Simulation summary

Q: What does r²SCAN+SOC give for WN2 (P-6m2) (-1.2% equibiaxial strain in (10-10))?
A: The cell volume per atom is 9 A^3/atom.
As measured, unstrained WN2 (R-3m) has a volume of 13.18 Å³/atom (diffraction).

Q: What does DFT-r2SCAN give for PdSe2 (Pnnm)?
A: The cell volume per atom is 21 A^3/atom.
When PdSe2 (Pbca) is measured, the volume is 21.20 Å³/atom (diffraction).

Task: estimate the PET-OMAD-S (machine-learned potential) result for MgS2 (Pnnm).
Answer: cell volume per atom 19 A^3/atom

Task: estimate the DFT-r2SCAN result for rhombohedral Al4C3 (R-3m) (+3% uniaxial strain along [11-20]).
Answer: cell volume per atom 12 A^3/atom
Measurements on unstrained Al4C3 (R-3m) find a volume of 11.42 Å³/atom (diffraction).